Computed values

compound & space group & case & method & remark & result & lab value \\
\hline
Bi3 O4 S4 Sb1 & Amm2 & - & r2SCAN & doubtful: the gap is so narrow that the bands may be inverted & m_e* 0.36 m_0 & - \\
As3 Ga1 In3 Sb1 & Amm2 & +1.2% biaxial strain in the (100) plane & SevenNet-0 (machine-learned potential) & without LO-TO splitting & ω_max(Γ) 189 1/cm & - \\
Pt1 Se1 & R3m & - & r²SCAN+SOC & - & volume 19 A^3/atom & - \\
La2YO3 & P-3m1 & -1.2% biaxial strain in the (0001) plane & rSCAN & - & DOS near E_F (about ±0.2 eV) 0.465 states/eV per atom; E_strain 2.382 meV/atom; average in-plane normal stress (+ tensile, − compressive) -1.942 GPa & - \\
wolframite-type ScTaO4 & P2/c & +2% uniaxial strain along [100], other dimensions held & PBEsol & - & E_strain 3.999 meV/atom; uniaxial stress σ (positive in tension) 5.509 GPa & - \\
Co1 La2 Mn1 Si6 & Amm2 & -0.75% biaxial strain in the (001) plane & r2SCAN & without LO-TO splitting & ω_max(Γ) 390 1/cm & - \\
In2 S1 Sn1 & I-42d & - & r2SCAN & - & volume 31 A^3/atom & - \\
Mg2 O1 S1 & Cm & - & PBEsol & without LO-TO splitting & ω_max(Γ) 540 1/cm & - \\
In1 Li1 Mo1 Os1 & F-43m & - & PET-MAD-S 1.6 (machine-learned potential) & - & lowest zone-center optical phonon frequency (negative if imaginary) 143.1 1/cm & - \\
K3H2Cl & P-3m1 & - & PBEsol+D3(BJ)-ATM & - & static ε_r 6 & - \\
Ga1 In3 P2 Sb2 & Pmm2 & - & PBEsol & - & formation enthalpy -0.1 eV atom⁻¹ & - \\
Co1 In1 Si1 & P21/m & +1% biaxial strain in the (010) plane & PBEsol & - & lowest zone-center optical phonon frequency (negative if imaginary) 106.6 1/cm & - \\
Br1 Cs2 I3 Pb1 & Immm & - & r2SCAN & - & m_h* (harmonic average over directions) 0.314 m_0 & - \\
Cs1 O4 Rb1 Sc2 & P-6m2 & - & PBEsol & - & static ε_r 21 & - \\
Ti3ZnO & P63/mmc & - & LDA & - & formation enthalpy -1.3 eV atom⁻¹ & - \\
Na1 O2 Y1 & I41/amd & - & PBEsol & - & lowest zone-center optical phonon frequency (negative if imaginary) 82.71 1/cm; average lattice thermal conductivity at room temperature 8.531 W/(m·K); in-plane (⊥ c) lattice thermal conductivity at room temperature 9.463 W/(m·K); c-axis lattice thermal conductivity at room temperature 6.669 W/(m·K); average lattice thermal conductivity of the isotopically pure crystal at room temperature 8.533 W/(m·K) & - \\
F1 Mg1 S1 & C2/m & - & AFQMC & - & cohesive energy per atom 4.121 eV atom⁻¹ & - \\
CsK2Rb2F5 & C2/m & - & r2SCAN & - & formation enthalpy -2.9 eV atom⁻¹ & - \\
Ba1 Ga1 Si1 & Pmmm & - & rVV10 & - & calculated bandgap 0.0 eV & - \\
Mg2GeO4 & I-42d & - & SevenNet-0 (machine-learned potential) & - & volume 13 A^3/atom & Mg2GeO4 (Fd-3m): volume 10.01 Å³/atom (diffraction) \\
Cs2RbInF4 & P2/m & - & HSE12s & - & m_e* 0.61 m_0 & - \\
Ga1 O8 P2 Rb3 & C2/m & - & r2SCAN & doubtful & m_h* (harmonic average over directions) 2.252 m_0 & - \\
Li4 P2 Sr1 & R-3m & - & r²SCAN+D3(BJ) & - & calculated direct gap E_g,dir 2.250 eV & - \\
Al3 Ga2 In2 N7 & R3m & - & r2SCAN & - & crystallographic density D_x 5.366 g/cm³; ⟨d_NN⟩ 1.936 angstrom; lattice parameter a 3.234 angstrom; c lattice constant 56.19 angstrom; N-site bond length averaged over the 4 nearest neighbours 1.992 angstrom & - \\